First-principles data

crystal & symmetry & system & functional & remark & result & experiment \\
\hline
Co1 Ir1 Ni2 Si8 & Cm, monoclinic & - & GGA-PBE & - & avg. NN distance at the Ir site (8 neighbors) 2.454 angstrom & - \\
Al1 Ga1 O3 & Pm$\bar{3}$m, cubic & - & r²SCAN & - & lowest q = 0 optical phonon frequency ν$_{opt}$ (minus sign if imaginary) -354.9 1/cm & - \\
Nb3 O8 Ti1 & C2/m, monoclinic & - & GGA-PBE & - & density of states within about 0.4 eV of the Fermi energy 0.543 states/eV per atom; spin polarisation of the electronic states near the Fermi level 9.10 % & - \\
Mo1 Se4 W1 & P$\bar{3}$m1, trigonal & +2.4% uniaxial strain along [11-20] & GFN1-xTB (tight binding) & - & calculated VBM–CBM gap 0.86 eV & Mo0.5W0.5Se2 (monolayer, P63/mmc): optical gap 1.57 eV (monolayer, 300 K, photoluminescence) \\
Al1 B1 N2 & P$\bar{6}$2m, hexagonal & at 1 GPa & LDA & - & mean atomic volume 10.4 Å^3/atom & - \\
Bi1 Li1 Pd2 & Pm$\bar{3}$m, cubic & - & GGA-PBEsol & - & calculated density 10.70 g/cc; average nearest-neighbor distance ⟨d$_{NN}$⟩ 2.673 angstrom; lattice parameter a 6.434 angstrom & - \\
Hg1 Se6 Zn5 & Pm, monoclinic & - & LDA & - & m$_{h}$* (harmonic average over directions) 0.189 m₀ & - \\
Al4 Co2 Cu1 Pt1 & P1, triclinic & -0.8% uniaxial strain along [001] & r²SCAN & - & lattice parameter a 4.680 angstrom; b lattice parameter 4.692 angstrom; unit-cell parameter c 4.652 angstrom; calculated density 7.876 g/cc; average nearest-neighbor distance ⟨d$_{NN}$⟩ 2.407 angstrom; minimum first-shell distance around Pt 2.486 angstrom & - \\
Ruddlesden-Popper Sr2ZrO4 & I4/mmm & - & SCAN & - & calculated smallest direct gap 3.867 eV & - \\
Hf1 S1 Se1 & - & two-dimensional structure & GGA-PBEsol & without LO-TO splitting & highest phonon wavenumber at q = 0 (without LO–TO splitting) 310 1/cm & - \\
high quartz (silica) & - & -1% uniaxial strain along [0001] & r²SCAN & - & mean strain normal to the load axis 0.416 % & - \\
AgInPCl & P3m1 & +4.5% biaxial strain in the (10-10) plane, other dimensions held & PET-OMAD-S+D3(BJ) (machine-learned potential) & - & lowest q = 0 optical phonon frequency ν$_{opt}$ (minus sign if imaginary) 20.18 1/cm & - \\
Al5 Cu1 Mo2 & P4/mmm, tetragonal & - & PET-MAD-S 1.6 (machine-learned potential) & - & mean atomic volume 14.5 Å^3/atom & - \\
Al3SbAs2 & P3m1 & on the lattice of Ga3SbAs2 & GGA-PBEsol & - & G$_{VRH}$ 34.98 GPa; Young's modulus (Voigt–Reuss–Hill average) 89.62 GPa; elastic stiffness c11 120.8 GPa; elastic stiffness c12 43.87 GPa; elastic stiffness c13 38.17 GPa & - \\
Al2 Ni1 Rh1 & P4/mmm, tetragonal & - & PET-OMat-S (machine-learned potential) & - & G$_{VRH}$ 73.53 GPa; Young's modulus (Voigt–Reuss–Hill average) 193.1 GPa; elastic stiffness c11 240.2 GPa; elastic stiffness c12 125.3 GPa; elastic stiffness c13 152.9 GPa; elastic stiffness c33 208.6 GPa & - \\
Al2 Ir1 & P4/mmm, tetragonal & - & GGA-PBEsol & - & lattice parameter a 4.258 angstrom; unit-cell parameter c 2.796 angstrom; calculated density 8.062 g/cc; average nearest-neighbor distance ⟨d$_{NN}$⟩ 2.547 angstrom; minimum first-shell distance around Al 2.547 angstrom; distance from Al to its farthest first-shell neighbor 3.011 angstrom & - \\